Computed values

formula, space group, system, method, average volume per atom [A^3/atom], experiment
rhombohedral Sn4CuPd2, #166, (11-20) plane strained biaxially by +1%, WC, 21.0, -
orthorhombic CdCa, #62, -, optPBE-vdW, 30.0, -
orthorhombic AlAuZr, #74, -, PET-MAD-S 1.6 (machine-learned potential), 17.9, -
rhombohedral ordered Mg0.6Hg0.2Zn0.2S, #160, (11-20) plane strained biaxially by +1.5%, HSE, 23.1, -
orthorhombic SnCu5, #65, at p = 16 GPa, r²SCAN, 12.0, -
tetragonal ZnBaSb2, #129, -, PET-OMAD-S (machine-learned potential), 29.1, -
tetragonal AuMgBaSi2, #119, -, LDA, 20.8, -
orthorhombic Ag3TeSe4, #65, "ε_[001] = +1%, uniaxial", r²SCAN, 22.1, -
PbCu2SiTe4, I222, -, PET-OMat-S (machine-learned potential), 28.7, -
orthorhombic Al2Cu2AgRh3, #47, -, GGA-PBEsol, 13.2, -
Zr3NbC2N2, R-3m, -, GGA-PBEsol, 11.8, -
monoclinic CuZnMg5Ca, #5, -, MACE-MPA-0 (machine-learned potential), 22.6, -
inverse perovskite InLa3N, -, -, SCAN, 26.8, volume = 26.96 Å³/atom (diffraction)
tetragonal AlCu2Nb, #123, -, GGA-PBEsol, 13.6, -
orthorhombic Al3B4P5As2, #44, (010) plane strained biaxially by +0.75%, r²SCAN, 15.9, -
B2 YMg, #221, -, HSE, 27.7, volume = 27.65 Å³/atom (diffraction)
rhombohedral In3Pd4, #148, "ε_[1-100] = +1.5%, uniaxial", HSE, 17.2, -
tetragonal GaTi3, #139, -, r²SCAN, 16.2, GaTi3 (P63/mmc): volume = 16.54 Å³/atom (diffraction)
hexagonal MgSiB4, #191, -, r²SCAN, 8.9, -
orthorhombic PtSrH4, #71, -, GGA-PBEsol, 11.8, -
In2Ga3P4Sb, R3m, -1.5% uniaxial strain along [11-20], GGA-PBEsol, 23.7, -
SiF4, C2/c, -, HSE06+D3, 15.1, SiF4 (I-43m): volume = 15.83 Å³/atom (diffraction)
ilmenite-type ZnSnO3, R-3, -1% uniaxial strain along [0001], PET-OMat-S+D3(BJ) (machine-learned potential), 11.6, -
monoclinic Ti4AsSb2Bi, #10, -, GGA-PBEsol, 20.4, -
tetragonal GdOCl, #129, -, r²SCAN, 17.4, -
Hg7Se6Te, R3m, -, GGA-PBEsol, 29.8, -
rhombohedral ZnCo4Sc3, #166, -, r²SCAN, 13.9, -
CsCl-type SrS, -, at p = 3 GPa, GGA-PBEsol, 22.3, SrS (Fm-3m) at ambient pressure: volume = 27.14 Å³/atom (diffraction)
orthorhombic SnCdO2, #25, at p = 8 GPa, r2SCAN+D3(BJ), 14.8, -
orthorhombic Ru4Zr2HfGe2Si2, #71, -, GGA-PBEsol, 15.7, -
rhombohedral AlCo4Mn2Si, #166, -, GGA-PBEsol, 10.9, -
triclinic BiSn4Au2Ni6Sb, #1, -, PET-OMat-S (machine-learned potential), 18.0, -